DFT results

[MACE-MPA-0 (machine-learned potential)] Mg2PCl in R3m, -2.4% biaxial strain in the (0001) plane: volume = 24.7 Å³/atom
[DFT (PBEsol)] HfZrC2 in R-3m, +1.6% biaxial strain in the (11-20) plane: volume = 12.8 Å³/atom
[MACE-MPA-0 (machine-learned potential)] Hf5SnN6 in C2/m, +1.2% biaxial strain in the (010) plane: volume = 12.3 Å³/atom
[DFT (r2SCAN)] Ta6NbC7 in Immm, +2% biaxial strain in the (010) plane: volume = 11.5 Å³/atom
[DFT (PBEsol)] In2Ga2As3P in P3m1: volume = 24.7 Å³/atom
[DFT (LDA)] B1 In1 P2 in No. 160, biaxially strained by +1% in the (0001) plane: volume = 17.8 Å³/atom
[revTPSS] Mo3 Si5 Ti3 in No. 8, P = 6 GPa: volume = 14.8 Å³/atom
[DFT (r2SCAN)] Pb2CuHgO4 in P4/mmm: volume = 16.5 Å³/atom
[DFT (r2SCAN)] ordered Hg0.125Zn0.875Te in No. 6, biaxially strained by +3% in the (010) plane: volume = 30.5 Å³/atom
[DFT (r2SCAN)] Hf3TiCN3 in P4mm, +1% biaxial strain in the (110) plane: volume = 11.5 Å³/atom
[DFT (PBEsol)] Hf1 O8 Ti2 W1 in No. 25: volume = 17.3 Å³/atom
[DFT (r2SCAN)] O4 Ta1 Y1 in No. 115, P = 4 GPa: volume = 11.2 Å³/atom [measured: O4 Ta1 Y1 (P2/c) at ambient pressure: volume 12.21 Å³/atom (diffraction)]